Simulation summary

InSCl (P21/m) by vdW-DF3-opt2 → volume 24.6 Å³/atom
PtSe (No. 131) by r2SCAN meta-GGA → volume 21.6 Å³/atom
Cd2Al3O6 (No. 217) by r2SCAN meta-GGA → volume 14.0 Å³/atom
PtBr2 (P21/c) by r2SCAN+D4 → volume 26.1 Å³/atom
TmMgZn4 (F-43m) by r2SCAN meta-GGA → volume 17.1 Å³/atom
ZnCN2 (No. 160) by HSE06 hybrid DFT → volume 12.5 Å³/atom; vs expt.: ZnCN2 (I-42d): volume 13.16 Å³/atom (293 K, diffraction)
Sn5P3F2 (No. 166) by r2SCAN meta-GGA → volume 22.5 Å³/atom
RbNbS2 (No. 194) by r2SCAN meta-GGA → volume 21.2 Å³/atom
Pb2La2O7 (No. 227) by r2SCAN meta-GGA → volume 15.2 Å³/atom
TaVOs (No. 164) by r2SCAN meta-GGA → volume 15.0 Å³/atom
CsNO2 (No. 38) by r2SCAN+rVV10 → volume 19.9 Å³/atom
ZrGe (No. 225) by DFT (PBEsol) → volume 19.8 Å³/atom
MgPd2In2 (No. 164) by r2SCAN meta-GGA → volume 19.3 Å³/atom
Na7Co3Al4O14 (No. 12) by r2SCAN+rVV10 → volume 9.2 Å³/atom
cubic MgZrF6 by r2SCAN meta-GGA → volume 15.9 Å³/atom
Ga2TaN2 (P63/mmc) by r2SCAN+rVV10 → volume 14.5 Å³/atom